Calculated properties

## CaIrO3 (Cmcm)
B3LYP results
calculated band gap E_g: 1.57 eV
measured: band gap = 0.34 eV (post-perovskite, resistivity)

## corundum-type V2O3 (R-3c)
r2SCAN+D4 results
V spin moment: 1.36 μB
measured: ordered moment = 1.2 μB (for V)

## rock-salt LiCl
PBE0 results
B_0: 34 GPa
measured: bulk modulus = 31.68 GPa (NaCl structure, 298 K, from single-crystal elastic constants)

## hauerite (MnS2) (#205)
DFT (PBEsol) results
lattice parameter along the a axis: 5.440 Å
measured: a = 6.101 Å (pyrite, 301 K, X-ray diffraction)

## BaAl4Se7 (barium aluminum selenide) (#7), geometry optimized at the r²SCAN+rVV10 level
G0W0 from r2SCAN, plus r2SCAN's shift by spin-orbit coupling results
calculated smallest direct band-gap energy E_g,dir: 4.11 eV

## zinc-blende GaSb (F-43m)
hybrid DFT (HSE06) results
long-wavelength transverse optical (TO) phonon frequency: 226 cm⁻¹
measured: zone-centre TO phonon = 224 cm⁻¹ (sphalerite, 298 K)

## intermetallic ScOs2 (#194)
PBE0 results
net magnetic moment μ: 0.24 μB/atom

## ZnCr2O4 (Fd-3m)
vdW-DF2 results
enthalpy of formation: -2.19 eV per atom
measured: formation enthalpy = -1550 kJ/mol, or -2.29 eV/atom (298 K, thermochemical tables)

## Mo2BC (Cmcm)
SCAN results
elastic stiffness c33: 599 GPa
elastic stiffness c44: 172 GPa
elastic stiffness c66: 182 GPa

## LaVO4 (lanthanum vanadium oxide) (#14)
DFT (PBE) results
cell volume per atom: 14.2 Å³/atom
measured: volume = 13.91 Å³/atom (diffraction)

## BaV6O11 (barium vanadium oxide) (#194)
BEEF-vdW results
net magnetic moment μ: 0.56 μB/atom

## monoclinic VAg3O4
optB88-vdW results
cell volume per atom: 14.7 Å³/atom
measured: volume = 14.58 Å³/atom (100 K, diffraction)

## MnPS3 (#12)
AM05 results
remark: it relaxed far from the starting structure; in its own antiferromagnetic order
net magnetic moment μ: 0.00 μB/atom

## L12 ScPt3 (Pm-3m)
vdW-DF2 results
net magnetic moment μ: 0.00 μB/atom

## zinc-blende AlN
HSEsol results
lattice parameter along the a axis: 4.348 Å
measured: a = 4.38 Å (zincblende, metastable polytype)

## orthorhombic PdSe2 (#61)
DFT (r2SCAN) results
remark: without LO-TO splitting
highest Γ-point phonon frequency: 266 cm⁻¹
measured: highest zone-centre phonon = 271.5 cm⁻¹ (orthorhombic puckered pentagonal layered, 300 K, Raman)